1. ZrTaN (P4/nmm), (100) facet, 7.7 Å thick film: PBE (remark: doubtful: it includes the strain energy of another functional's geometry) surface energy 2.26 J/m²
2. Al5GaN6 (Cm): PBE+D3 calculated widest gap near the Fermi level 3.609 eV, calculated gap between filled and empty levels 3.609 eV
3. Cu2BaAs2 (I4/mmm), (101) facet, 7.9 Å thick film: PBEsol density of states within about 0.2 eV of the Fermi level 0.471 states/eV per atom
4. Heusler TiRu2Al (Fm-3m), Si substituting for Al, 1 in 8: r2SCAN substitution energy -0.59 eV
5. trigonal tellurium (P3121): PBE volume 34.6 Å³ per atom; vs experimental value: volume 33.99 Å³/atom (diffraction)
6. MoW2Si6 (C222), (001) facet, 6.6 Å thick film: SevenNet-0 (machine-learned potential) surface energy 1.27 J/m²
7. CdZn3Se4 (P-43m): PET-OMat-S (machine-learned potential) formation energy -0.68 eV per atom
8. HfZrO4 (P21/c), (001) surface, 10.8 Å film: PBE ionization energy 6.50 eV
9. Ga5N2As3 (Cm), neutral vacancy on the As sublattice (VAs) (site 1 of 2), 30-atom supercell, referenced to the pure elements: PBEsol+D3(BJ) (remark: doubtful: it includes the strain energy of another functional's geometry) formation energy 1.91 eV
10. copper (Cu), neutral O interstitial (O_i), 27-atom supercell, referenced to the pure elements: SevenNet-l3i5 (machine-learned potential) formation energy 0.33 eV
11. B2 ZnY: WC density of states within about 0.4 eV of the Fermi level 0.922 states/eV per atom
12. Ga2PAs (Pmn21), (100) facet, 7.9 Å thick film: revPBE+D3(BJ) surface energy 0.92 J/m²
13. CdKSb (P4/nmm), (100) facet, 11.9 Å thick film: r²SCAN+D4 (remark: doubtful: it includes the strain energy of another functional's geometry) surface energy 0.44 J/m²
14. GaAl2Sb2As (P3m1), Se substituting for Sb (next to 1 Al and 3 Ga), 1 in 8: PBE lattice constant a 4.292 Å, lattice constant c 10.43 Å, mean distance from the doped site to its 4 nearest neighbours 2.630 Å, change in volume per atom -0.423 %
15. Sn6C5Ge (P3m1): rev-vdW-DF2 density of states within about 0.4 eV of the Fermi level 0.187 states/eV per atom
16. SnIn4GeSi2O14 (Cm): SevenNet-l3i5 (machine-learned potential) bulk modulus 112 GPa
17. Cs2ClBr (R-3m), (10-10) facet, 5.9 Å thick film: HSE06@PBE calculated band gap 5.01 eV
18. TiMo2Si6 (C222), (001) surface, 6.5 Å film: PBE mean distance to the nearest neighbour 2.521 Å, distance between the film's outermost nuclei 4.439 Å, shortest distance between two atoms 2.461 Å
19. NaCsF2 (R-3m): PBE shear modulus (Hill average) 10.16 GPa, Young's modulus (Hill average) 27.15 GPa, elastic constant C11 38.01 GPa, elastic constant C12 25.56 GPa, elastic constant C13 17.31 GPa
20. Sc3Al2N5 (C2/m): PBEsol shortest distance between two atoms 2.082 Å
21. Ti2SiGe (C2/m), (100) surface, 8.7 Å film: PBEsol surface energy 1.25 J/m²
22. diamond-cubic Ge (Fd-3m), (001) surface, 7.1 Å film, hydrogen-capped: PBEsol ionization energy 4.93 eV
23. In2SbAs (P-4m2), neutral As antisite on the In site (AsIn) (next to 4 As), 32-atom supercell, referenced to the pure elements: PBE formation energy 1.51 eV
24. InAgSSe (R3m), (11-20) facet, 7.7 Å thick film: PBEsol calculated smallest direct gap 1.085 eV